Computed values

## GaKF<sub>4</sub> [I-4m2], substitutional In impurity at the Ga site, on 1 of 5 sublattice sites
HSE06@PBE results
calculated largest E<sub>g</sub> near the Fermi energy: 7.188 eV
calculated E<sub>LUMO</sub> − E<sub>HOMO</sub>: 7.188 eV

## NbTaNa<sub>2</sub>O<sub>6</sub> [R3], substitutional Zr impurity at the Ta site, on 1 of 4 sublattice sites
vdW-DF-cx results
calculated largest E<sub>g</sub> near the Fermi energy: 4.152 eV
calculated E<sub>LUMO</sub> − E<sub>HOMO</sub>: 0.000 eV

## Ga<sub>6</sub>P<sub>3</sub>Sb<sub>2</sub>As [P1], substitutional In impurity at the Ga site (site 1 of 3), on 1 of 18 sublattice sites
r²SCAN+D4 results
calculated largest E<sub>g</sub> near the Fermi energy: 0.708 eV
calculated E<sub>LUMO</sub> − E<sub>HOMO</sub>: 0.708 eV

## GeSi<sub>2</sub>N<sub>4</sub> [Imma], substitutional C impurity at the N site (next to 1 Ge and 3 Si), on 1 of 16 sublattice sites
revPBE+D3(BJ) results
calculated largest E<sub>g</sub> near the Fermi energy: 1.367 eV
calculated E<sub>LUMO</sub> − E<sub>HOMO</sub>: 0.000 eV

## Al<sub>2</sub>Ga<sub>4</sub>P<sub>5</sub>N [C2]
LDA results
calculated largest E<sub>g</sub> near the Fermi energy: 0.860 eV
calculated E<sub>LUMO</sub> − E<sub>HOMO</sub>: 0.860 eV

## KBiS2 [R-3m], neutral Cu interstitial, 28-atom cell
rev-vdW-DF2 results
calculated largest E<sub>g</sub> near the Fermi energy: 1.274 eV
calculated E<sub>LUMO</sub> − E<sub>HOMO</sub>: 0.000 eV
lab value: KBiS2 (R-3m): optical gap 1.55 eV (at room temperature, by diffuse reflectance, on a powder)

## SnHfGe<sub>2</sub>O<sub>8</sub> [I-4], neutral vacancy on the O sublattice (2-fold site), 24-atom supercell
PBE0 results
calculated largest E<sub>g</sub> near the Fermi energy: 3.389 eV
calculated E<sub>LUMO</sub> − E<sub>HOMO</sub>: 3.389 eV

## TiMgGeO<sub>5</sub> [Amm2], substitutional Ag impurity at the Mg site (site 2 of 2), on 1 of 6 sublattice sites
r2SCAN results
calculated largest E<sub>g</sub> near the Fermi energy: 1.369 eV
calculated E<sub>LUMO</sub> − E<sub>HOMO</sub>: 0.792 eV